HSE06 hybrid DFT run on Yb-211 (BaCuO₅Yb₂) (remark: in its own antiferromagnetic order) finished: net moment = 0.00 μB/atom
optB88-vdW run on half-Heusler IrMnSn (remark: in its own antiferromagnetic order) finished: net moment = 0.00 μB/atom
DFT (PBEsol) run on paramelaconite (Cu₄O₃) (remark: in its own antiferromagnetic order) finished: net moment = 0.00 μB/atom
r2SCAN0 run on UAl3 (space group Pm-3m) (remark: in its own antiferromagnetic order) finished: net moment = 0.00 μB/atom
DFT (PBE) run on 9R-barium ruthenate (space group R3̄m) finished: net moment = 0.00 μB/atom; vs expt.: BaRuO3 (3C cubic perovskite, Pm-3m): saturation moment per atom 0.16 μB
BEEF-vdW run on GdRh2 (space group Fd-3m) finished: net moment = 2.32 μB/atom; vs expt.: net moment 2.33 μB/atom (roughly, by magnetic measurements)
r2SCAN0 run on Heusler AlNi₂Ti finished: net moment = 0.36 μB/atom
DFT-LDA run on jamesonite (FePb₄S₁₄Sb₆) finished: net moment = 0.00 μB/atom
HSEsol run on tungsten tetrachloride (space group C2/m) finished: net moment = 0.00 μB/atom
SCAN run on A15 V3Si (space group Pm-3n) finished: net moment = 0.21 μB/atom
DFT-LDA run on tetragonal pentamolybdenum trisilicide (space group I4/mcm) finished: net moment = 0.00 μB/atom
PBE+D3 run on Cr (space group Im-3m) (remark: in its own antiferromagnetic order) finished: net moment = 0.00 μB/atom
BEEF-vdW run on IrSi3 (space group P63mc) finished: net moment = 0.00 μB/atom
vdW-DF2 run on Co2FeSi (space group Fm-3m) finished: net moment = 1.37 μB/atom; vs expt.: saturation moment per atom 1.5 μB (L2_1, 5 K, bulk, prepared at 1000 C)
vdW-DF3-opt2 run on hcp dysprosium (space group P6₃/mmc) (remark: 4f moments left out) finished: net moment = 0.00 μB/atom; vs expt.: saturation moment per atom 10.2 μB (extrapolated to 0 K)
HSE06+D3 run on Cr₂O₈Sr₃ (space group R3̄m) finished: net moment = 0.15 μB/atom; vs expt.: Cr2O8Sr3 (monoclinic, orbitally ordered, C2/c): saturation moment per atom 0.1515 μB (single crystal, in a saturating field, 1.5 K, pulsed high-field magnetisation)